Simulation summary

V33Cr3B16As6 in C2 | r2SCAN | volume: 10.9 A^3/atom
CaMgRh2O5 in P2/m | r2SCAN | volume: 10.6 A^3/atom
CoO in Cccm | HSE06 | volume: 11.1 A^3/atom; vs expt.: CoO (Fm-3m): volume 9.65 Å³/atom (diffraction)
Y3Ni6N in C2/m | r2SCAN | volume: 14.9 A^3/atom
TiVN2 in I4_1/amd | r2SCAN | volume: 9.3 A^3/atom
AuIrO4 in P21/c | r2SCAN | volume: 11.5 A^3/atom
Ti4Mn4N in R-3m | r2SCAN | volume: 13.5 A^3/atom
LiMnOs3 in C2/m | r2SCAN | volume: 14.6 A^3/atom
IrPtInSb in Pmn21 | r2SCAN | volume: 19.9 A^3/atom
Nb2VO7 in Cc | r²SCAN+U+rVV10 | volume: 11.3 A^3/atom
Bi2Mg2O5 in Cmce, NM calculation | r²SCAN+U+rVV10 | volume: 14.2 A^3/atom
NiTi2Te5 in Pm | r²SCAN+rVV10 | volume: 25.5 A^3/atom
In2SbTe2 in C2/m | r²SCAN+rVV10 | volume: 32.4 A^3/atom
Ti2RuO7 in Cmc21 | r²SCAN+rVV10 | volume: 10.9 A^3/atom
CaAg4O3 in P-1 | r2SCAN | volume: 17.0 A^3/atom
Sr2LaMnGeF5 in P6_3mc | r²SCAN+U | volume: 18.5 A^3/atom
Sc2S3 in R-3m, NM calculation | r²SCAN+rVV10 | volume: 21.3 A^3/atom
SrInRuO5 in P2_1/c | r2SCAN | volume: 13.4 A^3/atom
BiAuSc2O6 in Ibca | r²SCAN+rVV10 | volume: 13.4 A^3/atom
Mn6AlGe in P4/mmm | r2SCAN | volume: 13.1 A^3/atom
HgReO3 in P4mm | r²SCAN+rVV10 | volume: 15.6 A^3/atom
TaSiN3 in Pca2_1 | r2SCAN | volume: 10.5 A^3/atom
NdPd3H4 in P4mm | r²SCAN+rVV10 | volume: 11.3 A^3/atom
Li4HgS3 in C2/m | HSEsol | volume: 19.4 A^3/atom
Pr3Lu3CrSbTe in Pnnm | r2SCAN | volume: 30.2 A^3/atom
Be2GeO4 in I-42d | r2SCAN | volume: 8.7 A^3/atom
GdSc3O6 in R-3m | r2SCAN | volume: 12.3 A^3/atom
BiSb2Se5 in Pnnm | r²SCAN+rVV10 | volume: 27.7 A^3/atom
Co3AuO6 in C2/m | r²SCAN+U | volume: 12.3 A^3/atom
Co5Si3 in Cmmm | r2SCAN | volume: 10.4 A^3/atom
Y2RuO7 in Cmcm | r²SCAN+rVV10 | volume: 14.4 A^3/atom
PtSnO in R-3m | r²SCAN+rVV10 | volume: 19.2 A^3/atom